First-principles data

| crystal | symmetry | case | theory | remark | result | expt. |
|---|---|---|---|---|---|---|
| Ta2O5 | Cmmm | (010) surface, 6.5 Å film | DFT-PBEsol | - | E_vac − E_CBM 3.8 eV | Ta2O5 (phase not stated): electron affinity = 3.3 eV |
| NaBiS2 | R-3m | (11-20) surface, 4.0 Å film | PBE+D3(BJ) | doubtful: it includes the strain energy of another functional's geometry | surface energy 0.6 J m-2 | - |
| ordered Sn₀.₇₅Ge₀.₂₅O₂ | Immm, #71 | Ga on the Sn site (site 1 of 2), 1 in every 6 substituted | DFT (LDA) | doubtful: it includes the strain energy of another functional's geometry | substitution energy 1.7 eV | - |
| yttrium indium oxide | Pm, #6 | - | SevenNet-0 (machine-learned potential) | - | E_form -2.5 eV atom⁻¹ | - |
| (101̄0) Fe₃Co₃NiPd₂ surface | P31m, #157 | 3.8 Å thick | DFT-PBEsol | - | mean distance to the closest neighbouring atom 2.384 Å; extent of the slab's atomic coordinates along the surface normal 2.654 Å; minimum nearest-neighbour distance 2.169 Å | - |
| B2O3 | R-3c | sheet, 4 layers | DFT (LDA) | - | E_vac − E_CBM 3.0 eV | - |
| PbZnSSe | P3m1, #156 | Al on the Pb site (3-fold site), with 12.5% aluminum | PBE+D3(BJ) | doubtful: the moment doesn't fit the electron count, so bands are partly filled on this k-mesh | net spin magnetization integrated over the cell 0.667 μB; max. atomic spin moment ms 0.052 μB | - |
| (112̄0) ordered Ba₀.₅Ca₀.₅F₂ surface | R3̄m, #166 | 8.3 Å thick | DFT-PBEsol | - | surface energy 0.4 J m-2 | - |
| marcasite-type FeSe2 | Pnnm | (010) surface, 11.6 Å film | PET-OMat-S (machine-learned potential) | - | surface energy 0.8 J m-2 | - |
| (001) NaCl-type tin arsenide surface | - | 11.4 Å thick | DFT-PBE | doubtful | density of states within about 0.2 eV of the Fermi energy 0.448 states/eV per atom | - |
| (110) L10 NiFe surface | - | 14.0 Å thick | DFT-PBEsol | doubtful | near-EF spin polarization -44.73 % | - |
| CaMg₉FeCo | P6̄m2, #187 | - | MACE-MPA-0 (machine-learned potential) | - | polycrystalline shear modulus in the Voigt-Reuss-Hill approximation 20.14 GPa; aggregate Young's modulus Y (VRH) 50.59 GPa; highest phonon frequency at q = 0 for the cell used in the calculation 271.5 cm^-1; Poisson's ratio from the Hill-averaged bulk and shear moduli 0.256; longitudinal sound velocity vl (polycrystalline) 5.054 km s⁻¹; S-wave velocity of the polycrystalline material 2.894 km s⁻¹ | - |
| Sc2MnSe4 | I41/amd | Zn substituting for Mn, 1 in 4 | DFT (LDA) | - | net spin magnetization integrated over the cell 15 μB; max. atomic spin moment ms 4.312 μB | - |
| CdSe | Cmc21 | As substituting for Se, under -0.8% of biaxial strain in the (11-20) plane, 12.5% As | DFT-PBEsol | - | calculated largest spacing between adjacent energy levels near the Fermi level 0.349 eV; calculated E_LUMO − E_HOMO 0.000 eV | undoped CdSe (phase not stated): band gap = 1.73 eV (bulk (large) crystals) |
| TiGaAl | I4₁md, #109 | neutral Al-site vacancy (next to 2 Al, 4 Ga and 6 Ti), supercell size: 24 atoms, reference: pure elements | SevenNet-l3i5 (machine-learned potential) | - | ΔEf 1.8 eV | - |
| HgSO4 | - | Au substituting for Hg in a sheet, 1 in 4 | revPBE+D3(BJ) | - | calculated largest spacing between adjacent energy levels near the Fermi level 1.518 eV; calculated E_LUMO − E_HOMO 0.548 eV | - |
| PtZn₂ | Fm3̄m, #225 | neutral Zn-site vacancy, periodic cell with 24 atoms | DFT-PBE | - | density of states within about 0.4 eV of the Fermi energy 0.296 states/eV per atom | - |
| Na₃I₂Cl | C2/c, #15 | - | DFT-PBEsol | - | mass per unit volume 3.390 g cm⁻³; mean distance to the closest neighbouring atom 2.967 Å; a-axis length 7.575 Å; b 13.09 Å; unit-cell edge length c 7.496 Å; β angle of the conventional unit cell 109.2 degrees | - |
| InGaNSb | R3m, #160 | neutral In antisite on the Ga site, periodic cell with 28 atoms | DFT-PBEsol | - | density of states within about 0.4 eV of the Fermi energy 0.246 states/eV per atom | - |
| In₂GaAlO₆ | Cm, #8 | - | DFT-PBE | doubtful: it includes the strain energy of another functional's geometry | E_mix (ref. Ga₃AlO₆ and In₃AlO₆, both Cm) 16.25 meV per atom | - |
| PbZr₃O₄F₆ | Fm3̄m, #225 | - | DFT-PBEsol | - | a-axis length 10.90 Å | - |
| AgCd | Pm-3m | (110) surface, 4.7 Å film | DFT-PBEsol | - | surface energy 0.8 J m-2 | - |
| TaNbAsP | Imm2 | Si substituting for As, 1 in 9 | DFT-r2SCAN | - | substitution energy 1.0 eV | - |
| LaYPt₄Si₄ | Cmmm, #65 | neutral Si antisite on the Pt site (site 1 of 2), periodic cell with 30 atoms | DFT-r2SCAN | - | density of states within about 0.4 eV of the Fermi energy 0.351 states/eV per atom | - |
| SrCaIr₃O₈ | R3m, #160 | neutral Ca antisite on the Ir site, periodic cell with 26 atoms | DFT-PBEsol | - | density of states within about 0.4 eV of the Fermi energy 0.540 states/eV per atom | - |
| zirconium triselenide | P2₁/m, #11 | - | r2SCAN+rVV10 | doubtful: it includes the strain energy of another functional's geometry | E_form -1.2 eV atom⁻¹ | - |
| (010) Ag₂InSn surface | P2₁/m, #11 | 4.9 Å thick | DFT-r2SCAN | - | density of states within about 0.2 eV of the Fermi energy 0.362 states/eV per atom | - |
| SrSi2 | P4332 | - | r2SCAN+D4 | - | cell volume per atom 23 Å3/atom | volume = 23.26 Å³/atom (diffraction) |
| CsY₂CAs | P4mm, #99 | Ca on the Y site, ε_biaxial = +1%, strain plane (001) in the ordered-cell basis, Ca doping level 8.33% | PBE0 | doubtful | calculated largest spacing between adjacent energy levels near the Fermi level 1.060 eV | - |
| NaLiTaNbO₆ | R3, #146 | - | DFT-r2SCAN | - | cell volume per atom 11 Å3/atom | - |
| (110) Hf₂MnCo surface | P4/mmm, #123 | 8.8 Å thick | DFT-PBEsol | doubtful | workfunction 4.3 eV | - |
| GaBNSb | R3m | (11-20) surface, 7.0 Å film | RPBE | doubtful: it includes the strain energy of another functional's geometry | surface energy 0.2 J m-2 | - |